Li2GeSTe2 in P3m1 was studied in HSE06 hybrid DFT, where its density of states within about 0.2 eV of the Fermi level equals 0.363 states/eV per atom.
Within r2SCAN meta-GGA, GaMn in P2₁3 is found to have a density of 7.143 g/cm³, a mean distance to the nearest neighbour of 2.581 Å, a lattice constant a of 4.876 Å and a mean distance from the Ga site to its 13 nearest neighbours of 2.798 Å.
MoPtNi2 in I4/mmm was studied in DFT (PBEsol), where its lowest optical phonon at the zone centre (negative if imaginary) equals 154.1 cm⁻¹, its resistivity from phonons at 300 K (in the basal plane) equals 12.32 μΩ cm, its resistivity from phonons at 300 K (along c) equals 48.67 μΩ cm, its electron-phonon coupling constant λ equals 0.351 and its electrons' mean free path at 300 K equals 5.532 nm.
AuNbTa in P4/nmm was studied in SG4, where its volume equals 17.3 Å³/atom.
rhombohedral Bi in R-3m (+3% uniaxial strain along [1-100]) was studied in BEEF-vdW, where its volume equals 39.0 Å³/atom. In the lab, unstrained Bi (R-3m) shows a volume of 35.39 Å³/atom (diffraction).
Within rev-vdW-DF2, Y2RhSi in Amm2 is found to have a density of states within about 0.2 eV of the Fermi level of 0.707 states/eV per atom and a mean Fermi velocity of 3.053 10⁵ m/s.
Zn₂CdS₂Se in C222 was studied in Stillinger-Weber (force field) (remark: doubtful: it relaxed to a cell whose proportions differ from the given one's by over 8%; without LO-TO splitting), where its highest zone-center phonon equals 381 cm-1.
MoWSiGe₃ in Cm was studied in HSE06 hybrid DFT, where its density of states within about 0.2 eV of the Fermi level equals 0.072 states/eV per atom, its shear modulus (Hill average) equals 175.2 GPa, its Young's modulus (Hill average) equals 408.1 GPa, its Poisson's ratio (Hill average) equals 0.165, its longitudinal speed of sound in a polycrystal equals 6.592 km/s and its transverse speed of sound in a polycrystal equals 4.177 km/s.
Ti5VNiPd in Pmm2 (+4.5% biaxial strain in the (100) plane) was studied in rMS-RPBEl, where its volume equals 16.0 Å³/atom.
arsenopyrite-type RuSbTe was studied in DD-RSH-CAM+SOC, where its calculated band gap equals 1.36 eV. Measurements on it find a band gap of 0.5 eV (thermal gap, from data above 500 K, resistivity vs temperature).
Within DFT (PBEsol), CSi2Ge2 in Cm is found to have a density of states within about 0.2 eV of the Fermi level of 0.075 states/eV per atom.
Within r2SCAN meta-GGA, InNb₄C₂S in P6̄m2 is found to have a resistivity at 300 K of 27.5 μΩ cm.